Computed values

## CuCoSi$_{2}$(100) slab in Pmn2$_{1}$, 6.8 Å film
LDA results
work function: 4.93 eV

## tetragonal iron telluride in P4/nmm, sheet, 4 layers
rev-vdW-DF2 results
work function: 4.54 eV
observed: FeTe (P4/nmm): work function = 4.43 eV (film, 10 layers, (001) face, UPS)

## NiPdCo(11$\bar{2}$0) slab in P3m1, 5.3 Å film
PBE results
work function: 4.52 eV

## Cu$_{3}$Ni(11$\bar{2}$0) slab in R$\bar{3}$m, 5.0 Å film
r²SCAN results
work function: 4.33 eV

## TiSiGe in Fdd2, (100) surface, 3.7 Å film
LDA results
work function: 3.95 eV

## cobalt(001) slab in Fm$\bar{3}$m, 6.9 Å film
PBEsol results
work function: 4.72 eV
observed: Co (fcc, Fm-3m): work function = 5 eV

## indium bismuthide(001) slab in P4/nmm, 15.0 Å film
LDA results
work function: 4.60 eV

## Ti$_{4}$O$_{5}$(100) slab in I4/m, 13.3 Å film
PBE results
work function: 2.61 eV

## ZrGeSi in Fdd2, (010) surface, 4.6 Å film
PBEsol results
work function: 3.92 eV

## AuPd(110) slab in Pm$\bar{3}$m, 13.7 Å film
LDA results
work function: 5.55 eV

## Ta$_{3}$CN$_{2}$(010) slab in Amm2, 13.7 Å film
PBEsol results
work function: 4.45 eV

## RuWO$_{4}$(010) slab in Cmmm, 13.7 Å film
PBEsol results
work function: 5.33 eV

## CoAgCu3 in Imm2, (010) surface, 5.5 Å film
PBE results
work function: 4.47 eV

## LuIn3 in Pm-3m, (111) surface, 10.3 Å film
LDA results
work function: 4.31 eV

## Ti$_{2}$Zr$_{2}$Te$_{5}$Se$_{3}$, sheet
revPBE results
remark: doubtful
work function: 4.79 eV

## L12 hafnium trialuminide(111) slab, 11.7 Å film
PBEsol results
work function: 4.46 eV